DFT results

At the r2SCAN meta-GGA level, Ba2O9PbZr3 in C2 (+3.6% biaxial (100) strain at constant perpendicular cell length) shows an energy relative to the unstrained cell of 35.60 meV/atom and a mean in-plane stress, positive in tension of 9.858 GPa.

According to PET-MAD-S 1.6 (machine-learned potential), C2SiTa in P3m1 has a lowest optical phonon at the zone centre (negative if imaginary) of 36.02 cm⁻¹.

According to LDA+U, LiS2Tm in R-3m has a mean Fermi velocity of 1.256 10⁵ m/s.

At the PET-OMat-S (machine-learned potential) level, Cr5RbS8 in C2/m shows a volume of 19.2 Å³/atom. In experiments on it, the volume is 18.40 Å³/atom (diffraction).

According to DFT-LDA, AgCoCuNi in Pmm2 ([001] axis strained uniaxially by -1%) has a net moment of 0.47 μB/atom.

At the r2SCAN+rVV10 level, PtSe6SnTi in P312 (under 4 GPa pressure) shows a change in volume of -9.732 %.

At the HSE06 hybrid DFT level, Al4As3InSb2 in I-4m2 shows a mean electron mass of 0.16 m_e.

According to SCAN+rVV10, HgPb2S5Sn2 in Cm has a calculated smallest direct gap of 0.809 eV.